Benchmark for Ca2MgSi2O7 (P-421m)

### C13
| source | value | notes |
|---|---|---|
| optB86b-vdW | 52.5 GPa | calculated |
| rev-vdW-DF2 | 51.2 GPa | calculated |
| LDA | 60.2 GPa | calculated |
| PBE0 | 50.8 GPa | calculated |
| r²SCANh | 55.2 GPa | calculated |
| PBE | 45.1 GPa | calculated |
| MS2 | 53.8 GPa | calculated |
| revPBE | 37.4 GPa | calculated |
| PBEsol | 51.4 GPa | calculated |
| r²SCAN+rVV10 | 57.4 GPa | calculated |
| r2SCAN | 54.5 GPa | calculated |
| BLYP | 40.5 GPa | calculated |
| HSE06+D3 | 57.1 GPa | calculated |
| HSE06 | 50.4 GPa | calculated |
| experiment | 66 GPa | 295 K, piezoelectric resonance |

### C11
| source | value | notes |
|---|---|---|
| LAK | 166 GPa | calculated |
| optB88-vdW | 153 GPa | calculated |
| MS2 | 156 GPa | calculated |
| LDA | 158 GPa | calculated |
| r²SCAN+rVV10 | 163 GPa | calculated |
| PBE | 137 GPa | calculated |
| HSEsol | 157 GPa | calculated |
| PBE0 | 152 GPa | calculated |
| rVV10 | 151 GPa | calculated |
| PBEsol | 144 GPa | calculated |
| RPBE | 123 GPa | calculated |
| r2SCAN | 158 GPa | calculated |
| revPBE+D3 | 147 GPa | calculated |
| HSE06 | 152 GPa | calculated |
| experiment | 175 GPa | 295 K, piezoelectric resonance |

### Band gap
| source | value | notes |
|---|---|---|
| PBE0 | 7.01 eV | calculated |
| RPBE | 4.55 eV | calculated |
| LDA | 4.58 eV | calculated |
| GW (G0W0 from r²SCAN) | 7.71 eV | calculated |
| HSE06 | 6.28 eV | calculated |
| rev-vdW-DF2 | 4.51 eV | calculated |
| PBE | 4.50 eV | calculated |
| r²SCAN+rVV10 | 5.18 eV | calculated |
| an optimally tuned hybrid | 8.04 eV | calculated |
| revPBE | 4.55 eV | calculated |
| revPBE+D3 | 4.76 eV | calculated |
| TM | 4.43 eV | calculated |
| DD-r²SCANH | 8.13 eV | calculated |
| vdW-DF2 | 4.39 eV | calculated |
| experiment | 7.0 eV | optical gap, roughly, between 10 K and room temperature, from the excitation spectra of Eu²⁺ |

### C33
| source | value | notes |
|---|---|---|
| PBE0 | 158 GPa | calculated |
| PBEsol | 152 GPa | calculated |
| PBE+D3 | 156 GPa | calculated |
| r2SCAN | 164 GPa | calculated |
| HSE06 | 158 GPa | calculated |
| PBE | 143 GPa | calculated |
| rVV10 | 158 GPa | calculated |
| vdW-DF-cx | 154 GPa | calculated |
| SevenNet-0 (machine-learned potential) | 144.3 GPa | calculated |
| revTPSS | 150 GPa | calculated |
| revPBE | 130 GPa | calculated |
| LDA | 169 GPa | calculated |
| RPBE | 128 GPa | calculated |
| r²SCAN+rVV10 | 169 GPa | calculated |
| experiment | 151 GPa | 295 K, piezoelectric resonance |

### Formation energy
| source | value | notes |
|---|---|---|
| PBE | -2.957 eV/atom | calculated |
| HSEsol | -3.149 eV/atom | calculated |
| r2SCAN | -3.221 eV/atom | calculated |
| PBEsol | -3.061 eV/atom | calculated |
| r²SCAN0 | -3.27 eV/atom | calculated |
| rVV10 | -3.127 eV/atom | calculated |
| vdW-DF3-opt2 | -3.151 eV/atom | calculated |
| PBE0 | -3.088 eV/atom | calculated |
| PBE+D3 | -3.037 eV/atom | calculated |
| BEEF-vdW | -3.017 eV/atom | calculated |
| HSE06 | -3.075 eV/atom | calculated |
| r²SCAN+D3 | -3.262 eV/atom | calculated |
| SevenNet-0 (machine-learned potential) | -3.007 eV/atom | calculated |
| LDA | -3.428 eV/atom | calculated |
| experiment | -3877.2 kJ/mol, or -3.3487 eV/atom | formation enthalpy, akermanite, 298 K |
| experiment | -926.2 kcal/mol, or -3.347 eV/atom | formation enthalpy, akermanite, 298 K |
| experiment | -3864.8 kJ/mol, or -3.338 eV/atom | formation enthalpy, akermanite, 298 K |
| experiment | -3865.6 kJ/mol, or -3.3387 eV/atom | formation enthalpy, akermanite, 298 K, calorimetry |

### Bulk modulus
| source | value | notes |
|---|---|---|
| PBE+D3 | 91.7 GPa | calculated |
| HSE06+D3 | 101 GPa | calculated |
| PBE0 | 93.6 GPa | calculated |
| revPBE+D3 | 89.8 GPa | calculated |
| BEEF-vdW | 84.6 GPa | calculated |
| BLYP | 81.1 GPa | calculated |
| vdW-DF2 | 88.4 GPa | calculated |
| RPBE | 74.7 GPa | calculated |
| r2SCAN | 97 GPa | calculated |
| revTPSS | 90 GPa | calculated |
| RPA, on the r²SCAN structure | 96.5 GPa | calculated |
| LDA | 102 GPa | calculated |
| PBEsol | 91.3 GPa | calculated |
| SCAN | 97.7 GPa | calculated |
| experiment | 99 GPa | powder, synchrotron X-ray diffraction below about 1.7 GPa |
| experiment | 93.5 GPa | powder, synchrotron X-ray diffraction |

### Lattice constant a
| source | value | notes |
|---|---|---|
| vdW-DF2 | 7.949 Å | calculated |
| BEEF-vdW | 7.919 Å | calculated |
| LDA | 7.72 Å | calculated |
| HSE06 | 7.834 Å | calculated |
| revPBE+D3 | 7.836 Å | calculated |
| optB88-vdW | 7.845 Å | calculated |
| PBE | 7.899 Å | calculated |
| BLYP | 7.951 Å | calculated |
| r2SCAN | 7.821 Å | calculated |
| optB86b-vdW | 7.835 Å | calculated |
| revTPSS | 7.855 Å | calculated |
| vdW-DF3-opt2 | 7.828 Å | calculated |
| PBEsol | 7.817 Å | calculated |
| PBE0 | 7.833 Å | calculated |
| experiment | 7.835 Å | akermanite, single crystal, X-ray diffraction |
| experiment | 7.843 Å | akermanite (melilite type) |